Computed values

When Cu$_4$S$_4$SeSi$_2$Te [No. 8] is calculated with SevenNet-0 (machine-learned potential), the V/N is 19.8 Å3/atom.

When BaO$_3$Ti [No. 11] is calculated with DFT-PBEsol, the wavenumber of the lowest-lying optical phonon at the Brillouin zone centre (negative if imaginary) is 49.50 1/cm.

We ran PBEsol+D3 on AlCa$_2$Ga$_3$Te$_8$ [No. 6] (remark: doubtful: it includes the strain energy of another functional's geometry) and found that its ΔE$_{mix}$ vs. Cccm CaAl$_2$Te$_4$ and Cccm CaGa$_2$Te$_4$ is 0.414 meV/atom.

In experiments on SSn (Pnma), a = 11.2, b = 3.987, c = 4.334 Å (diffraction, on the paper's own axes). In experiments on unstrained SSn (herzenbergite, Pnma), the density is 5.2 g/cm³ (from X-ray cell). We ran DFT-r2SCAN on α-SSn (-2% biaxial strain in the (100) plane) and found that its a-axis length is 11.54 Å, its lattice parameter b is 3.879 Å, its c is 4.456 Å, its calculated density is 5.020 g/cc, its average nearest-neighbor distance ⟨d$_{NN}$⟩ is 2.630 Å and its d$_{min}$(S–first shell) is 2.630 Å.

We ran DFT-HSE06 on AgGa$_3$ [No. 123] and found that its ΔH$_f$ is 0.04 eV atom⁻¹.

We ran SCAN+rVV10 on Sr3PBr3 [Pm-3m] and found that its V/N is 33.5 Å3/atom.

We ran DFT-r2SCAN on CN$_3$Nb$_2$Ti$_2$ [No. 38] and found that its calculated density is 6.617 g/cc, its average nearest-neighbor distance ⟨d$_{NN}$⟩ is 2.190 Å, its a-axis length is 2.783 Å, its lattice parameter b is 5.912 Å, its c is 10.24 Å and its average distance from the Ti site to its 6 nearest neighbors is 2.192 Å.

When BIn$_3$P$_3$Sb [No. 156] (on the lattice of Ga3BP3Sb) is calculated with DFT-HSE06, the calculated bandgap is 0.00 eV.

When Co$_2$In$_3$Ni [No. 123] is calculated with BEEF-vdW, the DOS near E$_F$ (about ±0.4 eV) is 0.736 states/eV per atom, the spin polarisation in the vicinity of the Fermi level is -21.23 % and the maximum local spin moment is 0.763 μB.

We ran PET-MAD-S 1.6 (machine-learned potential) on BiCsF$_6$Zn [No. 149] and found that its G$_{Hill}$ is 7.21 GPa, its E$_{Hill}$ is 20.00 GPa, its elastic stiffness constant C$_{11}$ is 51.60 GPa, its elastic stiffness constant C$_{12}$ is 40.95 GPa, its elastic stiffness constant C$_{13}$ is 18.37 GPa and its elastic stiffness constant C$_{33}$ is 29.73 GPa.

We ran DFT-HSE06 on GeSi [No. 186] and found that its V/N is 21.4 Å3/atom.

When Ag$_2$Hf [No. 191] is calculated with DFT-r2SCAN, the ab-plane ρ × λ is 13.39 10⁻¹⁶ Ω m² and the ρ$_{0λ}$ along c is 7.835 10⁻¹⁶ Ω m².

We ran optPBE-vdW on LaScIn2O6 [R-3] and found that its elastic stiffness constant C$_{33}$ is 173.8 GPa, its elastic stiffness constant C$_{44}$ is 40.85 GPa, its ν (Hill average) is 0.308, its longitudinal sound velocity v$_l$ (polycrystalline) is 5.842 km s⁻¹, its transverse sound velocity v$_t$ of the polycrystalline aggregate is 3.077 km s⁻¹ and its elastic Debye temperature θ$_D$ is 410.6 K.

We ran DFT-r2SCAN on CN$_2$Ta$_2$V$_4$ [No. 5] and found that its ΔH$_f$ is -0.89 eV atom⁻¹.

When Au$_2$Cu [No. 139] is calculated with DFT-PBEsol, the ab-plane ρ × λ is 8.476 10⁻¹⁶ Ω m² and the ρ$_{0λ}$ along c is 8.935 10⁻¹⁶ Ω m².

When AsLuS$_2$ [No. 8] is calculated with DFT-r2SCAN, the hole conductivity effective mass (directional harmonic mean) is 0.963 m0, the G$_{Hill}$ is 16.12 GPa, the E$_{Hill}$ is 40.82 GPa, the ν (Hill average) is 0.266 and the longitudinal sound velocity v$_l$ (polycrystalline) is 3.183 km s⁻¹.